Simulation summary

At the SCAN+rVV10 level, ordered Si0.5Ge0.125Sn0.375 in Pmm2, orthorhombic (P = 2 GPa) shows an atomic volume of 24.4 Å³/atom. At the r2SCAN level, PtNiCu2 in I4/mmm shows an electronic DOS in a window of about ±0.2 eV centered on the Fermi energy of 1.053 states/eV per atom, an intraband plasma frequency ω_p (isotropic average) of 6.036 eV, an in-plane Drude plasma frequency of 6.309 eV, a ħω_p,c of 5.448 eV, a directionally averaged resistivity–mean free path product of 7.348 10⁻¹⁶ Ω m² and a (ρλ)_ab of 6.500 10⁻¹⁶ Ω m². At the vdW-DF2 level, CdNa2OTe in P4/mmm, tetragonal shows a stiffness matrix element C44 of 26.98 GPa, a ν_H of 0.269, a v_L (polycrystal) of 3.882 km/s, a transverse acoustic velocity v_T in polycrystalline form of 2.182 km/s and a Debye temperature Θ_D from the average sound velocity of 260.8 K. At the SCAN+rVV10 level, CdZr intermetallic in P4/nmm, tetragonal shows an electronic DOS in a window of about ±0.2 eV centered on the Fermi energy of 0.689 states/eV per atom and a mean magnitude of the group velocity on the Fermi surface of 4.077 10⁵ m/s. At the HSE06 level, the rubidium aluminum fluoride Rb2AlF6 in P-3m1, trigonal shows a formation energy from the elements of -2.81 eV/atom. According to r2SCAN, Ga2S2Te in Cc, monoclinic has a low-frequency dielectric constant of 10.2. According to vdW-DF-cx, the zirconium silicide Zr2Si3 in Fdd2, orthorhombic has an electronic DOS in a window of about ±0.2 eV centered on the Fermi energy of 0.529 states/eV per atom. According to r²SCAN+D3(BJ), HfTi2S6 in P-31m (-0.5% biaxial strain in the (0001) plane) has an atomic volume of 20.0 Å³/atom. At the PBEsol level, the silver thallium selenide AgTlSe2 in R-3m, rhombohedral (remark: without LO-TO splitting) shows a highest-frequency Γ mode without LO–TO splitting of 136 1/cm. At the AM05 level, Mg3CdO4 in Cmmm (at 15 GPa) shows an atomic volume of 9.7 Å³/atom. At the PBEsol level, Al2ZnNiIr2Nb3 in Amm2, orthorhombic shows an intrinsic resistivity at 300 K of 94.3 μΩ-cm. At the mBEEF level, Be2Ge2P3Bi in C2, monoclinic shows an average electron effective mass of 0.32 m₀. According to RS-DDH, WSTe in R3m, rhombohedral (P = 3 GPa) has a calculated bandgap energy of 0.81 eV. According to PBEsol, vacancy-ordered double perovskite caesium hafnium iodide has an atomic volume of 42.5 Å³/atom. Experiment gives Cs2HfI6 (Fm-3m) a volume of 43.46 Å³/atom (diffraction). At the r²SCAN+D3(BJ) level, CuAuSb2Se4 in I-4, tetragonal shows a reciprocal of the direction-averaged inverse hole effective mass of 0.558 m₀. At the rev-vdW-DF2 level, InAl3AsBi3 in Amm2, orthorhombic shows an atomic volume of 32.2 Å³/atom. According to PBEsol, RbH2I in Pmmn, orthorhombic has a one-third of the trace of the high-frequency dielectric tensor of 2.396 and a n_∞ (orientational average) of 1.548. According to r²SCAN+rVV10, BaCo2GeP in I4mm has a formation energy from the elements of -0.63 eV/atom. At the r2SCAN level, Pt3AuInSn intermetallic in P3m1, trigonal shows an electronic DOS in a window of about ±0.2 eV centered on the Fermi energy of 0.385 states/eV per atom, an intraband plasma frequency ω_p (isotropic average) of 6.670 eV, an in-plane Drude plasma frequency of 7.133 eV, a ħω_p,c of 5.633 eV, a directionally averaged resistivity–mean free path product of 10.11 10⁻¹⁶ Ω m² and a (ρλ)_ab of 9.242 10⁻¹⁶ Ω m². According to WC, ZrAuAl intermetallic in F-43m, cubic (+2% biaxial (001) strain at constant perpendicular cell length) has a strain energy of 13.29 meV atom⁻¹ and a mean in-plane normal stress in the tension-positive convention of 5.214 GPa. According to PBEsol+D3(BJ), AlGa2P2Sb in I-4m2, tetragonal (P = 1.5 GPa) has a calculated direct gap E_g,dir of 0.593 eV. According to r2SCAN, NiIr5 in P-6m2 (on the lattice of NiCu5) has a ρλ along the c-axis of 4.226 10⁻¹⁶ Ω m². According to HSE12, the indium aluminum arsenide In2AlAs3 in C2221, orthorhombic (at the lattice parameters of In2AlP3) has a calculated direct gap E_g,dir of 2.111 eV. At the PBEsol level, NaGaGe in P63/mmc shows a compression modulus of 34 GPa.